{"compound": "SnSe2 (tin selenide)", "space_group": "Pbca, No. 61", "method": "WC", "density of states within about 0.4 eV of the Fermi level [states/eV per atom]": 0.357}
{"compound": "RbGdS2", "space_group": "P63/mmc", "method": "HSE06", "largest spin moment on one atom [μB]": 6.865}
{"compound": "Sr-Pt-Ga-Pb compound SrPtGa2Pb", "space_group": "I4mm, No. 107", "system": "at 10 gigapascals", "method": "PBEsol", "volume [Å³/atom]": 21}
{"compound": "Bi2S3", "space_group": "P31c", "system": "-0.8% biaxial strain in the (0001) plane", "method": "PET-OMAD-S (machine-learned potential)", "volume [Å³/atom]": 25, "experimental value": "unstrained Bi2S3 (Pnma): volume = 25.36 Å³/atom (diffraction)"}
{"compound": "Y2PdSi (yttrium palladium silicide)", "space_group": "P2_1/m, No. 11", "method": "r2SCAN", "density [g/cm³]": 5.710, "mean distance to the nearest neighbour [Å]": 2.813, "lattice constant a [Å]": 5.816, "lattice constant b [Å]": 4.257, "lattice constant c [Å]": 7.823, "β of the conventional cell [°]": 110.3}
{"compound": "TiSnPtS6 (titanium tin platinum sulfide)", "space_group": "P3m1, No. 156", "method": "HSE06", "theoretical band gap [eV]": 1.0}
{"compound": "Ti-W-Al compound Ti5W4Al", "space_group": "P4/mmm, No. 123", "method": "SevenNet-l3i5 (machine-learned potential)", "volume [Å³/atom]": 16}
{"compound": "Rb3BiAs6Se12", "space_group": "P-3", "method": "PET-OMat-S (machine-learned potential)", "formation energy [eV/atom]": -0.4}
{"compound": "MgPbSSe", "space_group": "R3m, No. 160", "method": "PET-OMAD-S (machine-learned potential)", "formation energy [eV/atom]": -0.9}
{"compound": "Na2ScRuO6 (sodium scandium ruthenium oxide)", "space_group": "P4/mmm, No. 123", "system": "ordered, space group P4/mmm, 33% unlike pairs", "method": "PBEsol", "density of states within about 0.4 eV of the Fermi level [states/eV per atom]": 0.607, "spin polarisation near the Fermi level [%]": 9.39, "largest spin moment on one atom [μB]": 0.112}
{"compound": "Cd2Sn2AsSb3", "space_group": "C2, No. 5", "method": "SG4", "formation energy [eV/atom]": 0.0}
{"compound": "Ruddlesden-Popper K3Zn2F7", "method": "PET-MAD-S 1.6 (machine-learned potential)", "formation energy [eV/atom]": -2.9}